Computed values

GaTcO4 (I41md, tetragonal) by a test of r2SCAN's magnetic order (no splitting calculated) (remark: not an altermagnet) → HSE06 mean altermagnetic band splitting 0.000 eV
SrY2O4 (P2/m, monoclinic) by the learned potential PET-MAD, at its own relaxed structure and not DFT's → MLIP-relaxed volume 17.02 Å^3/atom, ML-potential energy of formation for structures optimised with the same potential -3.476 eV per atom, MLIP energy above competing phases (MLIP-relaxed structures) 169 meV per atom; vs lab value: SrY2O4 (Pnma): volume 14.58 Å³/atom (diffraction)
IrMo3Te5 (P-1, triclinic), non-spin-polarized by r2SCAN+rVV10 → E_form -0.26 eV per atom
Ti3Al2O (P4132, cubic) by PBEsol+DMFT at 600 K with a fixed double counting, paramagnetic → DMFT spectral gap in the paramagnetic state 0.0 eV, m*/m_DFT from DMFT 1.20, electronic specific heat coefficient γ per formula unit from dynamical mean-field theory 7.0 mJ/(mol K²), instantaneous on-site magnetic moment m_inst (DMFT) 1.6 μB, long-time local moment from DMFT 0.12 μB
post-perovskite Fe2O3 (Cmcm, orthorhombic) by r2SCAN+U → calculated bandgap energy 1.56 eV; vs lab value: Fe2O3 (R-3c): band gap 2.1 eV (300 K)
MgSb2S4 (Pnma, orthorhombic) by DFT-HSE06 → calculated bandgap energy 1.93 eV
Ag2TiF6 (P42/mnm, tetragonal) by DFT-HSE06 → calculated minimum vertical gap between the valence and conduction bands 4.22 eV
aeschynite-type DyCrWO6, (310) surface plane by r2SCAN+U → surface formation energy 1.16 J/m^2
ZrNb2N2 (P63/mmc, hexagonal) by DFT-r2SCAN → modulus of elasticity in shear 111.4 GPa, elastic modulus 292 GPa
Pd2ZrO6 (P-31m, trigonal), non-spin-polarized by r2SCAN+U → E_form -1.59 eV per atom
SnTaO2N (P-1) by rev-vdW-DF2 → average volume per atom 16.7 Å^3/atom
Bi2ZnZrO6 (P21/c, monoclinic) by r2SCAN+rVV10 → crystal density 7.83 g cm⁻³, energy relative to competing phases 26 meV per atom, cohesive energy (E_coh) 5.11 eV per atom